DFT results

At the r²SCAN level, orthorhombic Hf1 In1 Zr6 (No. 38) shows a lattice parameter a of 8.914 Å, a length of lattice vector b of 6.416 Å, a c lattice constant of 19.20 Å, a mass density of 7.629 g/cm3, a mean nearest-neighbour distance of 3.143 Å and a smallest first-neighbour distance of zirconium of 3.120 Å.

According to HSE, cubic H6 Li2 Pt1 (No. 225) (+1% uniaxial strain along [110]) has a volume of 8 Å^3/atom.

According to SevenNet-l3i5 (machine-learned potential), tetragonal Au6 Ce1 Si2 (No. 123) has an incompressibility of 101 GPa.

At the r²SCAN level, rhombohedral C2 N2 Nb1 Ti3 (No. 166) shows a lattice parameter a of 3.060 Å, a c lattice constant of 30.00 Å, a mass density of 5.907 g/cm3, a mean nearest-neighbour distance of 2.145 Å, a smallest first-neighbour distance of titanium of 2.135 Å and a maximum distance from Ti to its first-shell neighbors of 2.176 Å.

According to GGA-PBEsol, rhombohedral Br1 F2 Na1 (No. 166) has a m_e* of 0.80 m_e.

According to r²SCAN, monoclinic Mg1 S1 Se1 Zn1 (No. 10) (at 3 GPa) has a mean density of states in a window of roughly ±0.2 eV centred on E_F of 0.121 states/eV per atom.

According to GGA-PBEsol, tetragonal Lu4 Se3 Si1 (No. 139) has a mass density of 9.232 g/cm3, a mean nearest-neighbour distance of 2.751 Å, a lattice parameter a of 5.564 Å, a c lattice constant of 11.21 Å and an average Lu-site bond length (6 nearest neighbors) of 2.790 Å.

According to r²SCAN+D3(BJ), triclinic C6H10INO2 (No. 2) (at 4 GPa) has a lattice parameter a of 5.307 Å, a length of lattice vector b of 6.054 Å, a c lattice constant of 11.38 Å, a mass density of 2.563 g/cm3, a mean nearest-neighbour distance of 1.178 Å and a smallest first-neighbour distance of nitrogen of 1.023 Å. When C6H10INO2 (P-1) is measured, a = 6.165, b = 6.762, c = 11.761 Å (single crystal, 293 K, single-crystal X-ray diffraction, on the paper's own axes).

According to EAM (force field), tetragonal Al5 Ti1 W2 (No. 123) has a volume of 17 Å^3/atom.

At the GGA-PBEsol level, cubic Ag1 B1 C4 N4 (No. 215) shows a computed lowest direct band-gap energy E_dir of 4.260 eV.

At the r²SCAN+D3(BJ) level, monoclinic C7H3F2N (No. 11) (at 2 GPa) shows a lowest optical phonon frequency at Γ (imaginary shown as negative) of 48.19 cm^-1.

According to HSE, chalcopyrite CuGaSe2 (No. 122) (+1.6% biaxial strain in the (110) plane) has a computed energy gap of 1.3 eV. In experiments on unstrained CuGaSe2 (chalcopyrite, I-42d), the band gap is 1.68 eV (300 K).

According to HSE, Pb3YTe4 (Cmmm) has an E_f of -0.7 eV per atom.

According to GGA-PBEsol, orthorhombic Sc2 Te3 (No. 70) (at 0.5 GPa) has a volume of 28 Å^3/atom. As measured, Sc2 Te3 (Fddd) at ambient pressure has a volume of 29.41 Å³/atom (298 K, diffraction).

At the PET-OMat-S (machine-learned potential) level, Li2HgSiS2Se2 (Ama2) shows a modulus of rigidity (Hill average) of 15.85 GPa, an isotropic Young's modulus in the Voigt–Reuss–Hill (VRH) scheme of 41.17 GPa, a largest normal-mode wavenumber at the simulation cell's Brillouin-zone center of 478.2 cm^-1, a total-energy difference E − E(ordered Fmm2) of 13.16 meV/atom, a Voigt-Reuss-Hill Poisson ratio ν_VRH of 0.299 and a polycrystalline P-wave velocity of 3.650 km/s.

According to r²SCAN, eitelite Na2MgC2O6 has a volume of 10 Å^3/atom. In experiments on Na2MgC2O6 (R-3), the volume is 10.52 Å³/atom (diffraction).

According to HSE, tetragonal La2 Mn1 Ni3 Pb4 (No. 115) (remark: not the ground state) has a net magnetization of 0.4 μB/atom.

According to PBEsol+DMFT, Ir3Ni4 (C2/m) has a largest paramagnetic-state d-shell local moment at long times of 0.147 μ_B, a highest instantaneous on-site magnetic moment of the d electrons of 1.058 μ_B and a m*/m_band of 1.335.

At the LAK level, NbB12 (Fm-3m) shows a volume of 8 Å^3/atom.

According to RS-DDH, monoclinic C3H3BrN2O3 (No. 11) has a computed lowest direct band-gap energy E_dir of 5.992 eV.

At the GGA-PBEsol level, trigonal Mg3 S1 Se2 (No. 156) shows a computed energy gap of 2.6 eV.

At the DFT-LDA level, cubic Ag1 Au4 Sn1 (No. 216) shows a lowest optical phonon frequency at Γ (imaginary shown as negative) of -64.23 cm^-1.

According to HSE, orthorhombic Cr2 Mo3 Nb3 (No. 71) has a mean density of states in a window of roughly ±0.2 eV centred on E_F of 0.429 states/eV per atom.

According to HSE12, CsKPdSi2 (P3m1) (on the lattice of CsRbPdSi2) (remark: doubtful) has a direction-averaged hole mass m_h (harmonic mean) of 0.550 m_e.